FeTe₂O₅Br (P2₁/c) was studied in PBE+D3 (remark: D3 may have made this false), where its ΔEf equals -1.00 eV per atom.
CsTi₃Bi₅ (P6/mmm) was studied in revPBE+D3, where its volume equals 28.5 Å3/atom.
Within PBE+D3, L12 NbRh₃ is found to have a modulus of elasticity in shear (isotropic) of 164 GPa, an effective isotropic Young modulus Y of 411 GPa, an isotropic transverse contraction ratio of 0.251, an elastic stiffness constant C11 of 436 GPa, an elastic stiffness constant C12 of 194 GPa and an elastic stiffness constant C13 of 194 GPa.
Experiment gives SrIn2O4 (Pnma) a = 9.809, b = 3.265, c = 11.449 Å (diffraction, on the paper's own axes). Within PBEsol, SrIn2O4 (Pnma) is found to have a unit-cell edge length a of 9.810 Å and a c-axis length of 11.497 Å.
In experiments on LaNi12B6 (Cmc21), a = 9.598, b = 7.414, c = 11.075 Å (diffraction, on the paper's own axes). LaNi₁₂B₆ (Cmc2₁) was studied in optB88-vdW, where its unit-cell edge length a equals 9.620 Å, its lattice constant b equals 7.418 Å and its c-axis length equals 11.103 Å.
Experimentally, NiB (Cmcm) has a formation enthalpy of -46.4 kJ/mol (orthorhombic, 298 K). NiB (nickel monoboride) (Cmcm) was studied in PBEsol, where its ΔEf equals -0.30 eV per atom.
Measurements on B4C (R-3m) find a longitudinal speed of sound of 14.04 km/s (polycrystal, ultrasonic) and a transverse speed of sound of 8.9 km/s (polycrystal, ultrasonic). Measurements on B4C (rhombohedral, R-3m) find a Debye temperature of 1300 K. B₄C (tetraboron carbide) (Cm) was studied in vdW-DF-cx, where its longitudinal elastic wave velocity equals 14.0 km/s, its speed of sound (shear) equals 8.78 km/s and its θD equals 1480 K.
Experimentally, Bi12SiO20 (I23) has a bulk modulus of 63 GPa (powder, synchrotron X-ray diffraction under pressure). sillenite-type bismuth silicon oxide was studied in r2SCAN, where its compression modulus equals 64 GPa.
In experiments on CoSi2 (Fm-3m), the formation enthalpy is -99 kJ/mol (298 K). Within PBE, fluorite-type cobalt disilicide (Fm-3m) is found to have a ΔEf of -0.47 eV per atom.
Within revPBE+D3, alpha-cuprous azide (remark: of the electrons alone, at long wavelengths) is found to have an index of refraction (n) of 2.52 and a birefringence of 1.02.
Within B3LYP, TlAsS2 (P21/c) (remark: it relaxed far from the starting structure) is found to have a unit-cell edge length a of 6.573 Å, a lattice constant b of 11.941 Å, a c-axis length of 14.344 Å and a β angle of 107.35 deg.
Experimentally, SrTa2O6 (Pnma) has a volume of 13.12 Å³/atom (diffraction). SrTa₂O₆ (strontium metatantalate) (Pnma) was studied in r2SCAN+rVV10, where its volume equals 13.0 Å3/atom.